When Ca2HfO4 (space group Pbca) is calculated with r2SCAN meta-GGA, the incompressibility is 139 GPa. We ran r2SCAN meta-GGA on Li2AgSn2 (space group I4_1/amd) and found that its incompressibility is 48 GPa. When MnReF6 (space group R-3) is calculated with r2SCAN+rVV10, the incompressibility is 33 GPa. We ran r2SCAN+rVV10 on La4In2N (space group I4/mmm) and found that its incompressibility is 56 GPa. We ran r2SCAN meta-GGA on Ca2PbO4 (space group Pbam) and found that its incompressibility is 118 GPa. When rocksalt CaO (space group Fm-3m) is calculated with r2SCAN+rVV10, the incompressibility is 120 GPa. In the lab, CaO (Fm-3m) shows a bulk modulus of 111.2 GPa (powder). We ran r2SCAN+rVV10 on Ag32Sn7ReSe32 (space group Cm) and found that its incompressibility is 42 GPa. We ran r2SCAN meta-GGA on ZrGeTe3 (space group Pnma) and found that its incompressibility is 15 GPa. We ran r2SCAN+U on MgFe2Ti2Sn(PO4)6 (space group R3) and found that its incompressibility is 122 GPa. We ran r2SCAN meta-GGA on Ti2Nb2C3 (space group C2/m) and found that its incompressibility is 220 GPa. We ran r2SCAN meta-GGA on KSmO2 (space group R-3m) and found that its incompressibility is 83 GPa. When YSiTe3 (space group P2_1/m) is calculated with r2SCAN+rVV10, the incompressibility is 28 GPa. When Ti3MoIr (space group Cmcm) is calculated with r2SCAN meta-GGA, the incompressibility is 179 GPa. When VRh4Pt4 (space group I4/mmm) is calculated with r2SCAN meta-GGA, the incompressibility is 274 GPa. We ran r2SCAN meta-GGA on Li2BrCl (space group R-3m) and found that its incompressibility is 31 GPa. When tetragonal scheelite BiVO4 is calculated with r2SCAN+rVV10, the incompressibility is 145 GPa. When BiVO4 (C2/c) is measured, the bulk modulus is 150 GPa.